First-principles data

compound & symmetry & system & method & remark & result & experiment \\
\hline
Ge1 Si2 & I$\bar{4}$m2 & +1% (001) biaxial strain & MACE-MPA-0 (machine-learned potential) & - & total energy per atom referenced to zero strain 1.576 meV per atom; average in-plane normal stress (+ tensile, − compressive) 1.183 GPa & - \\
BC8 silicon & - & - & DFT-PBE & - & calculated density 2.529 g/cm^3; average nearest-neighbour interatomic distance 2.338 Å; cell parameter a 6.657 Å; minimum pair distance r$_{min}$ around Si sites 2.338 Å & density = 2.559 g/cm³ (Si-III (gamma), cubic, metastable, after pressure release), a = 6.636 Å (powder) \\
Ti3Co3Ge2Si & P-62m & -4.5% biaxial strain in the (0001) plane & LAK & - & net magnetic moment μ 0.00 μB per atom & - \\
Re1 S3 Se1 W1 & P3m1 & - & PBE+D3(BJ) & - & volume per atom 18.0 Å³ per atom & - \\
Al1 Ga1 Ru2 & Fm$\bar{3}$m & - & PET-OMat-S (machine-learned potential) & - & E$_{form}$ -0.44 eV/atom & - \\
bismuth telluride (Bi$_2$Te$_3$) & - & ultrathin sheet & DFT-PBE & - & VBM depth below vacuum 5.48 eV & - \\
Al2 Cu1 & P$\bar{3}$m1 & biaxially strained by +4.5% in the (11$\bar{2}$0) plane, cell otherwise fixed & PET-OMat-S (machine-learned potential) & - & lowest zone-center optical phonon frequency (negative if imaginary) -47.66 cm-1 & - \\
Pb2HfTiO6 & R3m & - & DFT-PBE & - & electron effective mass m* 1.35 mₑ & - \\
O3-type sodium cobalt oxide & - & - & DFT-PBEsol & doubtful & calculated electronic band gap 0.93 eV & - \\
Ge3 Si4 Sn1 & Cm & ε_[010] = +0.8%, uniaxial & DFT-PBE & - & volume per atom 23.5 Å³ per atom & - \\
Ca3 N4 Sr1 Zn2 & Amm2 & - & RPBE+D3+SOC & - & calculated electronic band gap 0.83 eV & - \\
Ba2 O6 Ti1 Zr1 & P4mm & -2% (110) biaxial strain & HSEsol & - & calculated smallest valence-to-conduction band gap at the same k-point 4.027 eV & - \\
B1 barium selenide & - & under an applied pressure of 1 GPa & vdW-DF2 & - & electron effective mass m* 0.38 mₑ & - \\
HfPb5C3Ge3 & P3m1 & at 2 GPa & PET-OMAD-S (machine-learned potential) & - & volume per atom 21.6 Å³ per atom & - \\
Ba1 Co1 O1 Se1 & Cmcm & - & SevenNet-l3i5 (machine-learned potential) & without LO-TO splitting & maximum zone-center phonon frequency (no LO-TO splitting) 502 cm-1 & - \\
Hg1 Te2 Zn1 & R3m & biaxially strained by +2.4% in the (0001) plane, cell otherwise fixed & DFT-PBE & - & total energy per atom referenced to zero strain 9.857 meV per atom; average in-plane normal stress (+ tensile, − compressive) 1.856 GPa & - \\
Ir2 Pt1 Ru1 Si8 & P2/m & under an applied pressure of 2.5 GPa & RPBE & - & calculated electronic band gap 0.00 eV & - \\
Ba1 O6 Sr1 Zr2 & Amm2 & +3% (010) biaxial strain & rigid-ion Morse (force field) & doubtful & volume per atom 15.1 Å³ per atom & - \\
Pb3Zn3TeS2Se3 & P31m & - & DFT-PBE & - & direction-averaged hole mass m$_h$ (harmonic mean) 0.688 mₑ & - \\
O6 Pb1 Sn2 Zr1 & Fm$\bar{3}$m & - & optB88-vdW & - & direction-averaged hole mass m$_h$ (harmonic mean) 0.483 mₑ & - \\
Fe4PtNi2 & R-3m & - & PET-OMat-S (machine-learned potential) & - & volume per atom 12.3 Å³ per atom & - \\
PtPdSi2 & P4/mmm & - & DFT-PBE & - & volume per atom 14.5 Å³ per atom & - \\
Ag1 F7 Ni3 & Imma & - & DFT-r2SCAN & - & largest atomic spin magnetic moment 1.770 Bohr magnetons & - \\
CdIn2SiO6 & P-6m2 & - & MACE-MPA-0 (machine-learned potential) & - & volume per atom 13.4 Å³ per atom & - \\
Au2 In1 Tb1 & Fm$\bar{3}$m & - & DFT-PBE & - & calculated density 12.70 g/cm^3; average nearest-neighbour interatomic distance 3.049 Å; cell parameter a 7.042 Å; mean distance between the terbium site and the 8 closest atoms 3.049 Å & a = 6.913 Å (diffraction) \\
orthorhombic tridymite (silica) & C222$_1$ & - & HSE06@PBE & - & calculated electronic band gap 7.41 eV & SiO2 (quartz, P3121): band gap = 9.0 eV (approximate) \\
Ge1 Hf1 Nb1 O8 Si1 & Cm & - & MACE-MPA-0 (machine-learned potential) & - & volume per atom 11.9 Å³ per atom & - \\
SrLa2Hf3O9 & P-3m1 & - & DFT-PBE & - & DOS within ~0.4 eV of E$_F$ 0.427 states/eV per atom & - \\
S3 Se3 Sn2 Ti1 & - & ultrathin sheet & DFT-r2SCAN & doubtful & VBM depth below vacuum 6.38 eV & - \\
Li2 O1 Se1 Zn1 & P4/mmm & - & DFT-r2SCAN & - & electron effective mass m* 0.21 mₑ & - \\
4H-silicon carbide & - & +3% (0001) biaxial strain & DFT-PBE & - & electron effective mass m* 0.34 mₑ & unstrained SiC (4H, P63mc): electron mass = 0.36 m_e (300 K) \\
tin ditelluride (SnTe$_2$) & Fd$\bar{3}$m & +3% (001) biaxial strain & PET-MAD-S 1.6 (machine-learned potential) & - & volume per atom 34.6 Å³ per atom & - \\